First-principles data

alpha-BeCl2 (Ibam) | r2SCAN+D3(BJ) | a 5.144 Å | lattice parameter b 9.683 Å | lattice constant c 5.201 Å | theoretical density 2.049 g/cm³ | mean nearest-neighbour distance 2.026 Å | average distance from Cl to its 2 nearest neighbors 2.026 Å; vs lab value: a = 5.285, b = 9.807, c = 5.227 Å (diffraction, on the paper's own axes), density 1.899 g/cm³ (orthorhombic, 298 K)
In (indium) (I-43d) | DFT-r2SCAN | a 6.828 Å | theoretical density 7.186 g/cm³ | mean nearest-neighbour distance 3.194 Å | minimum distance between any two atoms 3.194 Å; vs lab value: In (A6, I4/mmm): density 7.31 g/cm³ (298 K)
GeSi2N4 (Imma) | DFT-PBE | a 5.623 Å | lattice parameter b 5.642 Å | lattice constant c 7.966 Å
ZrTiCoSi2 (I-4m2), substitutional niobium on the zirconium site, site fraction 1/5 | DFT-PBEsol | a 3.719 Å | lattice constant c 10.69 Å | ⟨d_NN⟩ (dopant site, 16-fold coordination) 3.055 Å | volume change per atom -1.131 %
Au2InGa2, (0001) film, about 13 Å thick (on the ordered crystal's own axes) | DFT-PBEsol | a 4.233 Å | mean nearest-neighbour distance 2.618 Å | vertical height h between the lowest and highest atoms 10.68 Å
CuCr2Se4 (I41/amd), In substituting for Cu, 1 in 4 | DFT-PBE | a 7.461 Å | lattice constant c 10.54 Å | ⟨d_NN⟩ (dopant site, 4-fold coordination) 2.593 Å | volume change per atom 4.119 %
In2PAs (P1), substitutional sulfur on the phosphorus site (site 3 of 3), site fraction 1/6 | DFT-r2SCAN | a 4.286 Å | lattice parameter b 7.378 Å | lattice constant c 11.25 Å | ⟨d_NN⟩ (dopant site, 4-fold coordination) 2.666 Å | volume change per atom 1.496 %
Mg2Cd2SeTe3 (C2), substitutional bismuth on the cadmium site, site fraction 1/8 | DFT-r2SCAN | a 14.33 Å | lattice parameter b 6.417 Å | lattice constant c 6.411 Å | ⟨d_NN⟩ (dopant site, 4-fold coordination) 3.103 Å | volume change per atom 1.524 %
MgCu2SnTe4 (I-4) | DFT-PBE | a 6.261 Å | lattice constant c 12.53 Å
SnGeSeTe (R3m) | DFT-PBEsol | a 4.175 Å | lattice constant c 20.85 Å | theoretical density 6.301 g/cm³ | mean nearest-neighbour distance 2.852 Å | minimum distance between any two atoms 2.851 Å
PbSnSTe (R3m), Bi substituting for Te, 1 in 7 | DFT-r2SCAN | a 4.367 Å | lattice constant c 21.47 Å | ⟨d_NN⟩ (dopant site, 6-fold coordination) 3.170 Å | volume change per atom -0.287 %
PdAu (R-3m), In substituting for Pd, 1 in 16 | DFT-PBE | a 2.881 Å | lattice constant c 13.95 Å | ⟨d_NN⟩ (dopant site, 12-fold coordination) 2.888 Å | volume change per atom 0.805 %
Nb3W3C5 (Cm), substitutional scandium on the niobium site (site 1 of 2), 11.1% Sc-doped | DFT-PBEsol | a 5.363 Å | lattice parameter b 9.351 Å | lattice constant c 5.334 Å | ⟨d_NN⟩ (dopant site, 5-fold coordination) 2.198 Å | volume change per atom 0.114 %
Y2Sc3N5 (Immm) | DFT-PBE | a 3.307 Å | lattice parameter b 4.698 Å | lattice constant c 16.57 Å
orthorhombic lanthanum tantalate, substitutional hafnium on the tantalum site, site fraction 1/4 | DFT-PBEsol | a 3.962 Å | lattice parameter b 14.74 Å | lattice constant c 5.622 Å | ⟨d_NN⟩ (dopant site, 6-fold coordination) 2.055 Å | volume change per atom 1.328 %
GeSi5N8 (I-4), substitutional hafnium on the silicon site (site 1 of 2), site fraction 1/10 | DFT-PBEsol | a 6.581 Å | lattice constant c 6.644 Å | ⟨d_NN⟩ (dopant site, 4-fold coordination) 2.014 Å | volume change per atom 4.012 %
SiGe (P3m1) | DFT (LDA) | a 3.899 Å | lattice constant c 19.09 Å
InBAl2N4 (Pm) | DFT-PBEsol | a 5.007 Å | lattice parameter b 3.095 Å | lattice constant c 5.380 Å | theoretical density 4.694 g/cm³ | mean nearest-neighbour distance 1.754 Å | average distance from B to its 4 nearest neighbors 1.720 Å
Be24HfMn (C2/m), Ge substituting for Be (site 5 of 10), 1 in 24 | DFT-PBE | a 8.515 Å | lattice parameter b 7.362 Å | lattice constant c 8.598 Å | ⟨d_NN⟩ (dopant site, 14-fold coordination) 2.502 Å | volume change per atom 3.978 %
ScAlN2 (R-3m), substitutional sulfur on the nitrogen site, site fraction 1/14 | DFT-PBEsol | a 3.070 Å | lattice constant c 14.95 Å | ⟨d_NN⟩ (dopant site, 6-fold coordination) 2.357 Å | volume change per atom 4.212 %
hexagonal close-packed lanthanum | DFT-PBEsol | a 3.668 Å | lattice constant c 5.966 Å | theoretical density 6.637 g/cm³ | mean nearest-neighbour distance 3.658 Å | minimum distance between any two atoms 3.658 Å; vs lab value: La (hexagonal, P63/mmc): density 6.15 g/cm³
filled skutterudite SrFe4Sb12, substitutional ruthenium on the iron site, 25% Ru-doped | DFT-PBE | a 9.273 Å | ⟨d_NN⟩ (dopant site, 6-fold coordination) 2.638 Å | volume change per atom 1.821 %
CoNiSi2 (Pmn21) | DFT-PBE | a 3.159 Å | lattice parameter b 5.221 Å | lattice constant c 5.801 Å | theoretical density 6.032 g/cm³ | mean nearest-neighbour distance 2.278 Å | minimum distance between any two atoms 2.264 Å
Zr2TiSiO8 (I-4m2), substitutional antimony on the titanium site, site fraction 1/4 | DFT-PBE | a 6.779 Å | lattice constant c 6.300 Å | ⟨d_NN⟩ (dopant site, 4-fold coordination) 1.971 Å | volume change per atom 1.502 %